DFT results

Sc2Ru4BCSi2 (Amm2) / r2SCAN (remark: without LO-TO splitting) / highest zone-center phonon frequency 604 cm-1
intermetallic CuAl4 (R-3m) / BEEF-vdW / computed band gap 0.00 eV
intermetallic MgIn3 (Fmmm) / PBEsol / volume 23.9 Å³/atom
B7NP6 (I-4m2) / HSE06 / computed smallest direct gap 1.247 eV / hole mass (harmonic mean over directions) 0.309 m_e
Cd5ZnSe3STe2 (Cm) / r2SCAN / formation energy -0.70 eV/atom
rubidium yttrium indium sulfide (RbY2InS4) (P-6m2) / PBEsol+SOC / bulk modulus 47 GPa
Be2Mg2SeTe3 (R3m) / HSE06 / volume 26.0 Å³/atom
CdHg4SeTe4 (R3m) / Stillinger-Weber (force field) / volume 32.6 Å³/atom
GeO2 (Pna2_1), +1% uniaxial strain along [100] / PBEsol / static dielectric constant 5.5; vs measured: unstrained GeO2 (P42/mnm): static permittivity 14.5 (single crystal, in the basal plane, infrared reflectance)
SnSbAsO6 (P312) / MACE-MPA-0 (machine-learned potential) / elastic constant C44 27.78 GPa / Poisson's ratio (Hill average) 0.330 / longitudinal speed of sound in a polycrystal 5.450 km/s / transverse speed of sound in a polycrystal 2.744 km/s / elastic Debye temperature 380.8 K
PSI (P3m1) / HSE06+D3 / computed band gap 1.74 eV
CoSnF6 (R-3) / r²SCAN+rVV10 / largest spin moment on one atom 2.704 μB
Ge3P4 (P-43m) / MS2 / computed smallest direct gap 0.637 eV
Pt2Si (P-62m) / r2SCAN / volume 14.6 Å³/atom; vs measured: Pt2Si (I4/mmm): volume 15.49 Å³/atom (diffraction)
Nb4CN (Cmmm), on the lattice of Hf4CN / HSE06 / computed band gap 0.00 eV
AlBNSb (Pmm2) / HSE06 / lowest optical phonon at the zone centre (negative if imaginary) 137.1 cm⁻¹